Simulation summary

formula  space group  system  method  remark  result  lab value
CsRbLi₂Hg₂Te₄  Cmm2, No. 35  -  r²SCAN  -  unit-cell parameter a 6.641 Å; b 15.78 Å; lattice parameter c 6.903 Å; mass per unit volume 5.252 g/cm^3; mean nearest-neighbor separation 2.949 Å  -
SrAg5  P6/mmm  -  AM05  -  volume per atom 21.0 Å^3/atom  volume 21.47 Å³/atom (diffraction)
Sr₆GeO₈  Fm-3m, No. 225  -  HLE17  -  orientationally averaged effective hole mass (harmonic average) 1.524 m_e  -
K₂LiIrBr₆  P-3m1, No. 164  -  TM  doubtful  orientationally averaged effective hole mass (harmonic average) 1.978 m_e  -
SrCaAg2  P4/mmm  -  HSE06  doubtful: it includes the strain energy of another functional's geometry  formation energy from the elements -0.23 eV/atom  -
MgSc₂Hf  P4/mmm, No. 123  -  SCAN  -  formation energy from the elements -0.03 eV/atom  -
Ba₃Ga₂O₆  I4/mmm, No. 139  with the lattice vectors of Sr₃Ga₂O₆  r²SCAN  -  lowest zone-centre optic mode frequency (negative when imaginary) 68.54 1/cm  -
Li₅PSe  P4/mmm, No. 123  -  MS0  doubtful  orientationally averaged effective hole mass (harmonic average) 0.472 m_e  -
orthorhombic Sb₂Se₃  -  -1% axial strain in the [001] direction  B3PW91  -  calculated band gap 1.90 eV  unstrained Sb2Se3 (Pnma): band gap 1.2 eV (300 K)
LaCu₄Pd  F-43m, No. 216  with the lattice vectors of LaPt₄Pd  revTPSS  -  DOS near EF (about ±0.2 eV) 0.708 states/eV per atom  -
Hf₃NbCN₃  Pm-3m, No. 221  -  AM05  -  volume per atom 11.4 Å^3/atom  -
IrCu2Al  F-43m  -  vdW-DF3-opt1  without LO-TO splitting  highest optical phonon frequency at Γ 307 1/cm  -